DFT results

With HSE06, we obtain for C8H14F3PS (P-1, triclinic) a calculated minimum direct band gap of 5.28 eV and a calculated energy gap including spin-orbit interaction of 5.24 eV.

With HSE06, we obtain for K3FeTe2O9 (P-3m1, trigonal) a calculated minimum direct band gap of 0.93 eV.

Calculations on K2Hg2NiBr8 (P-1, triclinic) with HSE06 yield a calculated minimum direct band gap of 2.63 eV and a calculated energy gap including spin-orbit interaction of 2.62 eV.

With HSE06, we obtain for Sr2TaMoO6 (Fm-3m, cubic) a calculated minimum direct band gap of 1.90 eV.

Calculations on Ba2Sc2O5 (Pbam, orthorhombic) with r2SCAN yield a calculated minimum direct band gap of 3.28 eV.

With r2SCAN+rVV10, we obtain for Cs3Rb2NaCl6 (C2/m, monoclinic) a calculated minimum direct band gap of 5.35 eV.

Calculations on Ba3Sr3PuO8 (R-3m, rhombohedral) with HSE06 yield a calculated minimum direct band gap of 3.31 eV.

Calculations on AcRuTlH6 (P3m1, trigonal) with HSE06 yield a calculated minimum direct band gap of 2.59 eV, a calculated energy gap including spin-orbit interaction of 2.47 eV and a calculated direct gap E_g,dir with spin-orbit coupling included of 2.47 eV.

In the lab, (In0.25Ga0.75)2O3 (alloy) shows a band gap of 4.55 eV (PLD film). In the lab, In0.5Ga1.5O3 (alloy, monoclinic beta-Ga2O3 type (dominant), C2/m) shows a band gap of 4.55 eV (film). Calculations on InGa3O6 (Cm, monoclinic) with HSE06 yield a calculated minimum direct band gap of 3.61 eV and a calculated energy gap including spin-orbit interaction of 3.35 eV.

With r2SCAN, we obtain for Er(SO4)(OH) (P21/c, monoclinic) (remark: 4f levels left out) a calculated minimum direct band gap of 6.49 eV.

With r2SCAN, we obtain for SrRh2O4 (Pmmn, orthorhombic) a calculated minimum direct band gap of 1.74 eV.

With HSE06, we obtain for Cs3RbBr4 (Cmmm, orthorhombic) a calculated minimum direct band gap of 5.51 eV, a calculated energy gap including spin-orbit interaction of 5.33 eV and a calculated direct gap E_g,dir with spin-orbit coupling included of 5.33 eV.

Calculations on KC3O4N3 (C2/m, monoclinic) with HSE06 yield a calculated minimum direct band gap of 1.91 eV and a calculated energy gap including spin-orbit interaction of 1.61 eV.

Calculations on LiLa3SiS7 (P63, hexagonal) with HSE06 yield a calculated minimum direct band gap of 2.94 eV and a calculated energy gap including spin-orbit interaction of 2.77 eV.

With HSE06, we obtain for selenium disulfide (SeS2) (P1, triclinic) a calculated minimum direct band gap of 3.02 eV and a calculated energy gap including spin-orbit interaction of 2.41 eV.

In experiments on BaSrMo2O8 (alloy, I41/a), the band gap is 4.71 eV (nanostructure, UV-visible absorption). With HSE06, we obtain for BaSrMo2O8 (I-4m2) a calculated minimum direct band gap of 5.45 eV and a calculated energy gap including spin-orbit interaction of 5.40 eV.